Calculated properties

V3Ir5 (space group Amm2) | optB86b-vdW | formation energy -0.50 eV/atom
SnAgP (space group R3m) | SOGGA | volume 26.0 Å³/atom
Cu2As (space group Fm-3m) | DFT (r2SCAN) (remark: without LO-TO splitting) | highest zone-center phonon frequency 202 cm-1
orthorhombic CdP2, -1.5% [010] uniaxial strain | r2SCAN+D3(BJ) | volume 22.9 Å³/atom; vs expt.: unstrained CdP2 (Pna21): volume = 23.07 Å³/atom (diffraction)
ZnAg2Sc3 (space group P4/mmm) | DFT (PBEsol) | bulk modulus 89 GPa
Ag2GaAlS4 (space group I-4) | DFT (PBEsol) (remark: doubtful) | mean lattice thermal conductivity at 300 K 1.375 W/(m K) | lattice thermal conductivity across the c axis at 300 K 1.503 W/(m K) | mean lattice thermal conductivity at 300 K with a single isotope of each element 1.378 W/(m K)
Pt2W5Mo (space group C2/m) | DFT (r2SCAN) | mean distance from Mo to its 12 nearest neighbours 2.823 Å | mean distance from W to its 12 nearest neighbours 2.829 Å
In7P3Bi2Sb2 (space group R3m) | DFT (PBEsol) | volume 31.3 Å³/atom
NaScTe2 (space group R3m) | hybrid DFT (HSE06) | volume 32.1 Å³/atom
Ta2Al (space group P63/mmc) | vdW-DF3-opt2 | density of states within about 0.2 eV of the Fermi level 0.663 states/eV per atom
tetragonal VLaO4 (space group I41/amd) | LC-ωPBE | computed band gap 9.94 eV; vs expt.: VLaO4 (monoclinic monazite, P21/c): band gap = 3.5 eV (powder)
solid hydrogen peroxide (HO) (space group P41212), +2.4% biaxial strain in the (110) plane | rVV10 | lowest optical phonon at the zone centre (negative if imaginary) 94.68 cm⁻¹
Al2Ga3P2Sb3 (space group R3m) | MS0 | hole mass (harmonic mean over directions) 0.150 m_e
AgMnF6 (space group R-3) | r2SCAN+rVV10 (remark: doubtful: it includes the strain energy of another functional's geometry) | formation energy -2.17 eV/atom
Si-III, under an applied pressure of 3 GPa | DFT (PBEsol) | lowest optical phonon at the zone centre (negative if imaginary) 143.3 cm⁻¹
KHSe (space group R3m) | optPBE-vdW | formation energy -0.74 eV/atom; vs expt.: KHSe (R-3m): formation enthalpy = -35.9 kcal/mol (298 K)
perovskite NiLiH3 | r2SCAN+rVV10 | volume 6.6 Å³/atom
Al4PAs3 (space group P-4m2), biaxially strained by +3% in the (001) plane | DFT (PBEsol) | computed smallest direct gap 1.042 eV
AuLa2Si3 (space group P-6m2) | MS1 | formation energy -0.73 eV/atom
inverse Heusler CoMn2Si | OFR2 (remark: doubtful) | density of states within about 0.2 eV of the Fermi level 0.664 states/eV per atom | mean Fermi velocity 1.611 10⁵ m/s | spin polarisation near the Fermi level 99.98 % | largest spin moment on one atom 2.656 μB
ZnIrPt2 (space group Cmmm) | hybrid DFT (HSE06) | transverse speed of sound in a polycrystal 2.513 km/s | elastic Debye temperature 343.6 K
InB4N5 (space group I-4m2) | DFT (PBEsol) | volume 7.3 Å³/atom
Rh4Cd3MgGe2 (space group Cm) | DFT (PBEsol) | bulk modulus 124 GPa
Cr3Ta4 (space group P6/mmm), +2.4% [0001] uniaxial strain | hybrid DFT (HSE06) | density of states within about 0.2 eV of the Fermi level 0.584 states/eV per atom | energy relative to the unstrained cell 8.342 meV/atom | uniaxial stress, positive in tension 7.238 GPa
MoTeS4 (space group P2/m) | optB88-vdW | density of states within about 0.2 eV of the Fermi level 0.378 states/eV per atom | spin polarisation near the Fermi level 46.13 % | largest spin moment on one atom 1.681 μB
AlGa2InSb2As2 (space group Amm2) | hybrid DFT (HSE06) | hole mass (harmonic mean over directions) 0.127 m_e | energy of mixing from InGa2AlSb4 and InGa2AlAs4 in the Amm2 structure 33.35 meV/atom
Zn5SeTe4 (space group I-4m2) | DFT (PBEsol) (remark: doubtful) | static dielectric constant 11.5
Pb3SeTe2 (space group P-3m1) | DFT (PBEsol) | lowest optical phonon at the zone centre (negative if imaginary) 44.95 cm⁻¹ | mean lattice thermal conductivity at 300 K 1.499 W/(m K) | lattice thermal conductivity across the c axis at 300 K 1.433 W/(m K) | lattice thermal conductivity along the c axis at 300 K 1.632 W/(m K) | mean lattice thermal conductivity at 300 K with a single isotope of each element 1.503 W/(m K)
Hf4TiTaSi4 (space group P4/m) | PET-OMat-S (machine-learned potential) | shear modulus (Hill average) 98.76 GPa | Young's modulus (Hill average) 245.1 GPa | elastic constant C11 293.8 GPa | elastic constant C12 89.16 GPa | elastic constant C13 109.1 GPa | elastic constant C33 223.4 GPa
RuCaSrH6 (space group F-43m) | DFT (PBEsol) | static dielectric constant 11.7
N2S3O2 (space group C2/c) | HSE06+D3(BJ) | computed smallest direct gap 2.544 eV
In4AlN5 (space group Imm2), +2.4% uniaxial strain along [010], other dimensions held | DFT (r2SCAN) (remark: without LO-TO splitting) | highest zone-center phonon frequency 652 cm-1